{"formula": "rhombohedral silver fulminate (AgNCO)", "xc": "PBE0", "V/N [Å^3/atom]": 17.9, "measured": "volume 16.27 Å³/atom (diffraction)"}
{"formula": "Hf3TiIr4", "sg": "#44", "xc": "MACE-MPA-0 (machine-learned potential)", "V/N [Å^3/atom]": 16.9}
{"formula": "LaMo2B2N", "sg": "I4/mmm", "xc": "DFT (PBEsol)", "V/N [Å^3/atom]": 13.3}
{"formula": "HfTa2C3", "sg": "P-3m1", "xc": "r2SCAN meta-GGA", "V/N [Å^3/atom]": 13.5}
{"formula": "Ag3PO4", "sg": "#164", "case": "uniaxial strain ∥ [11-20]: -0.5%", "xc": "r2SCAN meta-GGA", "V/N [Å^3/atom]": 13.8, "measured": "unstrained Ag3PO4 (P-43n): volume 13.68 Å³/atom (diffraction)"}
{"formula": "Hg3ZnS4", "sg": "#215", "xc": "Stillinger-Weber (force field)", "V/N [Å^3/atom]": 23.8}
{"formula": "Ba2GaTaO6", "sg": "Fm-3m", "xc": "r2SCAN meta-GGA", "V/N [Å^3/atom]": 13.1}
{"formula": "CdHg2Zn2Te5", "sg": "I-4m2", "xc": "HSE06 hybrid DFT", "V/N [Å^3/atom]": 32.7}
{"formula": "TaW5", "sg": "#65", "xc": "HSE06 hybrid DFT", "V/N [Å^3/atom]": 16.1}
{"formula": "Ir5Ni", "sg": "#123", "case": "biaxial ε_∥ = +2%, (110) plane", "xc": "vdW-DF", "V/N [Å^3/atom]": 14.8}
{"formula": "V2TiWS8", "sg": "#25", "xc": "rVV10", "V/N [Å^3/atom]": 18.5}
{"formula": "SrRu2SiP", "sg": "#107", "xc": "PET-OMat-S (machine-learned potential)", "V/N [Å^3/atom]": 18.2}